First-principles data

Q: What does r2SCAN give for KYHf₂N₄ (R3̄m)?
A: The D_calc is 7.98 g/cm³, the energy above the convex hull of competing phases is 4 meV per atom and the E_coh is 6.30 eV atom⁻¹.

Q: What does r2SCAN give for ordered BeGe₀.₅Si₀.₅N₂(110) surface (I4̄)?
A: The specific surface energy is 2.51 J m-2.

Q: What does r²SCAN+rVV10 give for K₂NaSbSeS₃ (Cm)?
A: The magnetic moment is 0.00 μB/atom.

Q: What does r2SCAN give for KSnS₂ (R3̄m)?
A: The D_calc is 3.61 g/cm³, the energy above the convex hull of competing phases is 121 meV per atom, the E_coh is 3.33 eV atom⁻¹ and the total density of states (TDOS) at EF is 0.88 per eV per atom.

Measurements on Ac2O3 (P-3m1) find a volume of 18.16 Å³/atom (diffraction).
Task: estimate the r2SCAN result for actinium oxide (Cmcm).
Answer: average volume per atom 18.4 Å^3/atom

Task: estimate the r2SCAN result for W₇N(103) surface (I4/m).
Answer: specific surface energy 3.06 J m-2

Q: What does r2SCAN give for silicon ditelluride (Ibam)?
A: The magnetic moment is 0.00 μB/atom.

Q: What does r²SCAN+rVV10 give for MgZn3Si4P8 (P-4)?
A: The D_calc is 3.13 g/cm³, the energy above the convex hull of competing phases is 13 meV per atom and the E_coh is 3.82 eV atom⁻¹.